[r2SCAN meta-GGA] In3GeO6 (Cmc2_1): ρ = 6.58 g/cc, decomposition energy (negative if stable) = 131 meV atom⁻¹, E_coh = 4.48 eV/atom, density of states at the Fermi energy = 0.10 per eV per atom
[r2SCAN meta-GGA] Ga4As2O9 (111) surface (Cccm): IP = 6.5 eV
[r²SCAN+U] Mo2Ra3O9 (R-3c): high-frequency dielectric constant = 4.07, lowest zone-center optical phonon frequency = 48 1/cm, highest optical phonon frequency for q → 0 including the nonanalytic term = 837 1/cm
[r²SCAN+rVV10] α-lithium gallate (10-17) surface (R-3m): E_surf = 1.2 J m-2
[r2SCAN meta-GGA] Nb9O21(PO4) (C2): theoretical energy gap = 2.7 eV
[HSE06 hybrid DFT] C4H2B3N3 (R3m): theoretical smallest direct gap = 4.43 eV
[r2SCAN meta-GGA] ZnRh2Co (Fm-3m): net magnetization = 1.0 μ_B/atom
[r²SCAN+rVV10] Bi4As2Se3 (P-3m1): formation energy from the elements = -0.2 eV/atom
[r²SCAN+rVV10] CsCuZrTe3 (Cmcm): incompressibility = 30 GPa
[r²SCAN+rVV10] PdNa2C2 (P-3m1): cell volume per atom = 18 A^3/atom
[r2SCAN meta-GGA] MgNiPt2 (P4/mmm): cell volume per atom = 14 A^3/atom
[r2SCAN meta-GGA] K2NiF4-type FeSr2O4 (remark: the magnetic order is undecided): largest site-resolved magnetic moment = 3.14 Bohr magnetons, volume magnetization μ0M = 0.49 T, absolute value of the spin polarization at EF = 35 %, E(lowest non-FM order) − E(FM) = 1 meV per magnetic atom [measured: ordered moment = 3.5 μB (for Fe, the largest in a cycloid that falls to 1.9 μB, at 1.8 K, by neutron diffraction, on a powder)]
[r²SCAN+rVV10] ReO2(AsO4) (P-1): shear modulus = 29 GPa, modulus of elasticity = 68 GPa
[r2SCAN meta-GGA] Ga2Cu9Pt4Ir (221) surface (P4/mmm) (remark: on (221), C next to Ir, H to Cu and Ir): DFT-r2SCAN energy of side-by-side CH4 dissociation products = -0.35 eV
[r²SCAN+rVV10] Sn3Cu4Sb (P3m1) (remark: with most of the surface rearranged): ⟨γ⟩_Wulff = 0.67 J m-2, proportion of the equilibrium particle surface occupied by the dominant facet type = 49 %, flatness of the Wulff polyhedron = 2.1, elongation of the equilibrium crystal habit = 1, Wadell sphericity of the Wulff polyhedron = 0.84, E_f of a 5 nm nanoparticle = 0.146 eV/atom
[r2SCAN meta-GGA] ReSrO4 (P2_1/c): ρ = 6.49 g/cc, decomposition energy (negative if stable) = 25 meV atom⁻¹, E_coh = 5.80 eV/atom
[GW (G₀W₀@r²SCAN)] Na2CsBO3 (Pmmn): theoretical energy gap = 6.6 eV
[r²SCAN+rVV10] BiLa4As3 (100) surface (I4/mmm): E_vac − EF = 3.9 eV
[r2SCAN meta-GGA] VTi47Ge47B (Pm) (remark: the magnetic order is undecided): net magnetization = 0.0 μ_B/atom
[r2SCAN meta-GGA] AuTi (P4/mmm): formation energy from the elements = -0.4 eV/atom
[r²SCAN+rVV10] In2Sc2C (P-3m1): incompressibility = 85 GPa
[r²SCAN+rVV10] Nb2SnPbS4 (0001) surface (P3m1): E_surf = 0.2 J m-2
[r²SCAN+rVV10] SnHgAg2Se2S2 (C2): ρ = 6.11 g/cc, decomposition energy (negative if stable) = 29 meV atom⁻¹, E_coh = 3.04 eV/atom
[r2SCAN meta-GGA] RuDySi2 (Pbcm): ρ = 7.57 g/cc, decomposition energy (negative if stable) = 7 meV atom⁻¹, density of states at the Fermi energy = 0.47 per eV per atom